DFT results

ScNiRh4Ga2 (space group P4/mmm, tetragonal) / r2SCAN / V/N 13.8 Å^3/atom
C13H14BrNO3S (space group P-1, triclinic) / r2SCAN+rVV10 / V/N 9.9 Å^3/atom
NbMo2Se2S4 (space group R3m, rhombohedral) / r2SCAN+rVV10 / V/N 19.4 Å^3/atom
Fe2Co3Ga (space group P-3m1, trigonal) / r2SCAN / V/N 11.4 Å^3/atom
La8RuSn2 (space group C2/m) / r2SCAN / V/N 31.4 Å^3/atom
AuGaTe4 (space group C2/m) / r2SCAN+rVV10 / V/N 26.7 Å^3/atom
Na2SrThSe4 (space group P2/m) / r2SCAN+rVV10 / V/N 27.8 Å^3/atom
SrSc(BO3)2 (space group R-3) / r2SCAN / V/N 12.2 Å^3/atom
RbNaSnF6 (space group P-31c, trigonal) / r2SCAN / V/N 18.8 Å^3/atom [lab value: RbNaSnF6 (Pbcn): volume 16.30 Å³/atom (diffraction)]
LiMo2(PO4)3 (space group P-1, triclinic) / r2SCAN+U / V/N 13.1 Å^3/atom
Sc6IrAg5 (space group Cmmm, orthorhombic) / r2SCAN / V/N 19.3 Å^3/atom
Sc4MgGe4 (space group Pnma) / r2SCAN / V/N 19.2 Å^3/atom
Zr7Sn (space group Fm-3m, cubic) / r2SCAN / V/N 22.8 Å^3/atom
CaPd4Ag2 (space group I4/mmm, tetragonal) / r2SCAN / V/N 17.7 Å^3/atom
Zr2OsPtBi2 (space group I-42d, tetragonal) / r2SCAN / V/N 22.6 Å^3/atom
Ca4Au5Zn3 (space group Pm) / r2SCAN / V/N 21.4 Å^3/atom